| Compound | Space group | experiment | Theory | Remark | Result |
|---|---|---|---|---|---|
| LiLuF4 | I41/a | - | RPBE | - | polycrystalline shear modulus G 32.0 GPa; polycrystalline Young's modulus E 83.7 GPa; aggregate Poisson's ratio 0.306; elastic modulus C11 116 GPa; elastic modulus C12 43.0 GPa; elastic modulus C13 49.1 GPa |
| Ba2HgS5 | Pnma | volume 27.67 Å³/atom (293 K, diffraction) | r2SCAN0 | - | volume per atom 28 A^3/atom |
| elpasolite cesium sodium iron chloride | - | highest zone-centre phonon 299.7 cm⁻¹ (single crystal, 110 K, polarised Raman scattering) | optB86b-vdW | without LO-TO splitting | highest Γ-point phonon frequency 283 cm-1 |
| CeCu2Si2 | I4/mmm | - | AM05 | - | elastic modulus C33 210 GPa; elastic modulus C44 99.2 GPa; elastic modulus C66 75.8 GPa |
| monazite lanthanum(III) phosphate | - | a = 6.839, b = 7.075, c = 6.508 Å (monazite, P21/n setting, powder XRD, on the paper's own axes) | LAK | - | length of lattice vector a 6.558 angstrom; cell length b 7.139 angstrom; lattice parameter c 8.352 angstrom; interaxial angle β 126.46 deg |
| cubic dirubidium sulfide | - | volume 37.31 Å³/atom (diffraction) | r2SCAN | - | volume per atom 39 A^3/atom |
| Tm2CdS4 | Fd-3m | - | PBE+D3 | - | formation energy per atom -1.7 eV atom⁻¹ |
| wolframite-type manganese(II) molybdate | P2/c | MnMoO4 (C2/m): static permittivity 8.5 (ceramic, microwave frequency) | r2SCAN, with HSE06's ε∞ | - | ε_s 18 |
| TiAu2 | I4/mmm | - | revPBE+D3 | - | Ti spin magnetic moment m_s 0.42 Bohr magnetons |
| caesium tetrachlorocuprate | Pnma | - | HSEsol | from a calculation that gave no moduli | elastic modulus C11 21.3 GPa; elastic modulus C12 6.8 GPa; elastic modulus C13 11.2 GPa; elastic modulus C33 21.6 GPa; elastic modulus C44 -1.4 GPa; elastic modulus C66 2.7 GPa |
| BaTm2CuO5 | Pnma | - | RPBE | 4f moments left out | Cu spin magnetic moment m_s 0.54 Bohr magnetons |
| delafossite PdCrO2 | - | - | revPBE+D3, Reuss's bound, as under hydrostatic pressure | - | bulk modulus K 157 GPa |